Simulation summary

[PBEsol] LiNbO3-type magnesium titanate (#161), (112̄0) face, thickness t = 5.1 Å: ionisation energy = 6.7 eV
[r2SCAN] In₂TeS, freestanding sheet (remark: doubtful): ionisation energy = 5.9 eV
[PBEsol] CsYbI₃ (#62), (0 0 1) face, thickness t = 8.3 Å: ionisation energy = 3.2 eV
[r2SCAN] Zr₂N₂O (#12), (0 1 0) face, thickness t = 8.5 Å: ionisation energy = 4.7 eV
[AM05] gallium(II) sulfide (#58), (1 0 0) face, thickness t = 10.4 Å: ionisation energy = 5.5 eV [measured: GaS (P63/mmc): ionisation energy 6.5 eV (ultraviolet photoemission in ultrahigh vacuum)]
[PBEsol] SrZnAsF, (100)-oriented film, thickness: approx. 8 Å: ionisation energy = 3.7 eV
[EV93] NiTi2O5 (Cmcm), (001) surface, 4.9 Å film: ionisation energy = 4.3 eV
[r2SCAN] SrAg₂Te₂ (#139), (1 0 0) face, thickness t = 8.4 Å: ionisation energy = 4.2 eV
[HSE06@PBE] WMoSSe₃ (#6), freestanding sheet, 1-layer (remark: doubtful): ionisation energy = 5.6 eV
[r2SCAN] Sr4GaBi (C2/c), (001) surface, 12.3 Å film: ionisation energy = 2.6 eV
[HISS] Ag₂InGaTe₄ (#121), (1 0 0) face, thickness t = 12.5 Å: ionisation energy = 5.3 eV
[N12-SX] Rb₄SeTe (#166), (112̄0) face, thickness t = 5.8 Å: ionisation energy = 3.5 eV
[r2SCAN] vacancy-ordered double perovskite rubidium hexachlorozirconate, (1 1 1) face, thickness t = 5.8 Å: ionisation energy = 7.3 eV
[HISS] Cd₂Hg₂SSe₃ (#156), (112̄0) face, thickness t = 8.6 Å: ionisation energy = 6.6 eV
[HSE06] CuMoO4-III (P-1), (010) surface, 14.5 Å film (remark: not the ground state): ionisation energy = 8.1 eV
[N12-SX] K₂Li₂HfSe₄ (#12), (0 1 0) face, thickness t = 4.0 Å: ionisation energy = 5.2 eV
[PBEsol] MgPb₂S₂Se (#164), (101̄0) face, thickness t = 14.0 Å: ionisation energy = 4.7 eV
[HSE06] lithium orthoantimonate (#13), (0 1 0) face, thickness t = 12.2 Å: ionisation energy = 7.4 eV
[PBEsol] Hg3S2Se (P3m1), (11-20) surface, 4.2 Å film: ionisation energy = 5.4 eV
[r2SCAN] MgBe₂N₂ (#164), (101̄1) face, thickness t = 9.1 Å: ionisation energy = 4.2 eV
[PBEsol] Sr₃In₂P₄ (#58), (0 0 1) face, thickness t = 4.3 Å: ionisation energy = 3.8 eV
[vdW-DF-C09] Sc₃AlN₄ (#59), (0 0 1) face, thickness t = 12.3 Å: ionisation energy = 3.0 eV
[rev-vdW-DF2] CaPtP (#26), (1 1 0) face, thickness t = 7.7 Å: ionisation energy = 3.6 eV
[HSE06+D3] HgB₂C₈N₈ (#164), freestanding sheet, 2-layer stack: ionisation energy = 10.7 eV
[HSEsol+SOC] Ti3Te, (111) film, about 7 Å thick, with Hf for the outermost Ti: ionisation energy = 4.2 eV
[LDA] WMoS₂Te₂, V_W (q = 0) in a sheet, calculated in a cell of 36 atoms (remark: doubtful): ionisation energy = 4.5 eV
[sX-LDA] MgHgS₂ (#8), (0 1 0) face, thickness t = 6.2 Å: ionisation energy = 6.5 eV
[EV93] Cs3BAs2 (C2/c), (110) surface, 20.2 Å film: ionisation energy = 2.2 eV
[PBEsol] Al2PSb (Pmc21), (110) surface, 10.6 Å film: ionisation energy = 5.3 eV
[SG4] Cd₄S₃Te (#160), (112̄0) face, thickness t = 10.6 Å: ionisation energy = 5.3 eV
[r2SCAN+D3(BJ)] Bi5SbSe3Te6 (Cm), sheet, 1 layer (remark: doubtful): ionisation energy = 5.6 eV
[r2SCAN+D3(BJ)-ATM] AsS2 (C2), sheet, 1 layer: ionisation energy = 5.9 eV